* monoclinic MgIr2Sn2 [#13], Sb dopant on a Sn site (Sb_Sn) (4-fold site), 1/12 substitution: r²SCAN length of lattice vector a 4.321 Å, lattice constant b 9.768 Å, cell length c 6.210 Å, average distance from the dopant site to its 4 nearest neighbors 2.656 Å, relative change in volume per atom 0.171 %
* orthorhombic YRhPt [#74], neutral Rh monovacancy (V_Rh), 36-atom supercell: HSE06 mean density of states in a window of roughly ±0.4 eV centred on EF 0.590 states/eV per atom
* monoclinic In2Ga2P3Sb [#6], Se dopant on a Sb site (Se_Sb), 1/4 substitution: HSE06 calculated largest spacing between adjacent energy levels near the Fermi level 0.283 eV, calculated highest occupied to lowest unoccupied eigenvalue gap 0.000 eV
* tetragonal EuNiGe3 [#107]: PBEsol magnetization M 1.3 μB per atom; vs expt.: saturation moment per atom = 1.4 μB (BaNiSn3-type tetragonal, single crystal, in a saturating field, 1.8 K, single-crystal magnetisation)
* Ca2PtAs2, (001)-oriented film, about 10 Å thick, orientation given in the ordered crystal's axes, with bismuth in place of the outermost arsenic: PBEsol mean density of states in a window of roughly ±0.2 eV centred on EF 0.459 states/eV per atom
* Cs2TlMnCl6, (110)-oriented film, about 8 Å thick, orientation given in the ordered crystal's axes, with bromine in place of the outermost chlorine: HSE06 max. atomic spin moment ms 3.898 μB
* CrZr2TaC4 [Cmmm], neutral Cr vacancy, 32-atom cell: PBEsol+DMFT largest paramagnetic-state d-shell local moment at long times 1.947 μB, largest unscreened (instantaneous) d-shell local moment 2.576 μB
* tetragonal Ti5Rh4Pd [#123]: HSE06 mean density of states in a window of roughly ±0.2 eV centred on EF 0.671 states/eV per atom
* monoclinic Y2Co2Ga [#12]: r²SCAN mean density of states in a window of roughly ±0.4 eV centred on EF 0.719 states/eV per atom, spin polarization ratio near the Fermi energy -23.07 %, max. atomic spin moment ms 1.267 μB
* Hf2PtSe4TeS [Cm]: r²SCAN+D3(BJ) (remark: doubtful) electron effective mass 0.98 m_e
* tetragonal SrMg2PtGe [#107]: r²SCAN+SOC mean density of states in a window of roughly ±0.2 eV centred on EF 0.393 states/eV per atom
* orthorhombic Ag7Zn2Ga2 [#44]: HSE06 calculated VBM–CBM gap 0.0 eV